Simulation summary

| Formula | Symmetry | Case | Theory | Result | experiment |
|---|---|---|---|---|---|
| selenium monoxide | C2 | - | r2SCAN+rVV10 | calculated lowest direct bandgap 2.17 eV | - |
| KInSe2 | C2/c | - | HSE06 | calculated lowest direct bandgap 2.53 eV | KInSe2 (C2/c): band gap 2.71 eV (film, UV/visible spectroscopy) |
| Rb2Ba2OTe2 | I4/mmm | - | HSE06 | calculated lowest direct bandgap 3.37 eV; calculated band gap including spin-orbit coupling 3.12 eV | - |
| CoFeTe2 | Pc | - | r2SCAN | calculated lowest direct bandgap 0.59 eV | - |
| YZrIrO6 | Pca21 | - | r2SCAN | calculated lowest direct bandgap 0.59 eV | - |
| CsSiNH4F14 | P21 | - | r2SCAN | calculated lowest direct bandgap 4.78 eV | - |
| BaCo2GeO6 | P63/m | no spin | r2SCAN+U | calculated lowest direct bandgap 3.34 eV | - |
| Y3InN4 | R-3m | - | HSE06 | calculated lowest direct bandgap 2.45 eV | - |
| RhNbO4 | P-421m | - | HSE06 | calculated lowest direct bandgap 2.86 eV; calculated band gap including spin-orbit coupling 2.71 eV | - |
| Ta2SbO7 | P21 | - | r2SCAN+rVV10 | calculated lowest direct bandgap 3.02 eV | - |
| YHfGe2N5 | C2/m | - | r2SCAN | calculated lowest direct bandgap 1.75 eV | - |
| Be5BO5N | P3m1 | - | HSE06 | calculated lowest direct bandgap 8.67 eV | - |